DFT results

Formula  Space group  Case  expt.  Functional  Remark  Result
orthorhombic Au2ZnSnSe4  Ama2  -  -  DFT-r2SCAN  -  D(E) averaged from about 0.4 eV below to about 0.4 eV above E_F 0.364 states/eV per atom
Co  Fm-3m  -  Co (cubic close-packed (fcc), nanocrystalline, Fm-3m): ordered moment = 1.8 μB (film, 21.6 nm, for Co, 300 K, SQUID magnetometry)  RPBE  -  D(E) averaged from about 0.2 eV below to about 0.2 eV above E_F 1.171 states/eV per atom; average band velocity magnitude at E_F 3.743 10⁵ m/s; spin polarization P close to the Fermi level -73.63 %; largest local magnetic moment (spin contribution) 1.706 μB
MgCd2Se2Te  P3m1  -  -  HSE06@PBE  -  calculated energy band gap 1.39 eV
rhombohedral InGaAsSb  R3m  -1.5% biaxial strain in the (0001) plane  -  DFT (LDA)  -  volume per atom 27.3 Å^3/atom
cubic TlPbI3  Pm-3m  -  TlPbI3 (Cmcm): band gap = 2.3 eV  GW (G0W0@PBE)  -  calculated E_g^dir 2.056 eV
monoclinic Al6PAs5  Pm  -3% biaxial strain in the (001) plane  -  DFT-PBE  -  calculated energy band gap 1.13 eV
trigonal Hf2WSiC4  P3m1  at 2 GPa  -  DFT-r2SCAN  -  volume strain ε_V -1.047 %
A-type La2O3  -  -2% uniaxial strain along [0001]  -  DFT-PBE  -  total energy per atom referenced to zero strain 2.027 meV per atom; σ (uniaxial, tension positive) -1.791 GPa
rock-salt ZnTe  Fm-3m  -  ZnTe (F-43m): formation enthalpy = -119.2 kJ/mol, or -0.6177 eV/atom (experimental value from handbooks)  RPBE  doubtful: it includes the strain energy of another functional's geometry  E_form -0.14 eV/atom
diamond-cubic Ge  Fd-3m  -  volume = 22.64 Å³/atom (298 K, diffraction)  LAK  -  volume per atom 24.0 Å^3/atom
monoclinic Pt4GeSi3  Pm  -2.4% uniaxial strain along [100]  -  PET-OMat-S (machine-learned potential)  -  volume per atom 15.6 Å^3/atom
LaRu2Ge2  I4/mmm  at 8 GPa  -  DFT (LDA)  -  volume per atom 17.1 Å^3/atom
tetragonal CdZn2S3  I-4m2  +2% biaxial strain in the (001) plane, other dimensions held  -  PBE+D3(BJ)  -  total energy per atom referenced to zero strain 7.583 meV per atom; avg. in-plane stress (+ = tension) 2.704 GPa
cubic BaB6  Pm-3m  -  volume = 11.11 Å³/atom (diffraction)  DFT-PBE  -  volume per atom 11.1 Å^3/atom
Ni2Au3Al3  P4mm  -  -  DFT-r2SCAN  -  D(E) averaged from about 0.2 eV below to about 0.2 eV above E_F 0.348 states/eV per atom
zinc-blende ZnS  -  -2% biaxial strain in the (001) plane  unstrained ZnS (sphalerite, F-43m): density = 4 g/cm³ (natural, 1.18 wt% Fe)  DFT (LDA)  -  D_calc 4.408 g/cc; mean nearest-neighbour distance 2.285 angstrom; shortest S–neighbor distance in the first coordination shell 2.285 angstrom; maximum first-shell bond length around sulfur 2.285 angstrom; perpendicular strain ε_⊥ along the (001) normal 2.409 %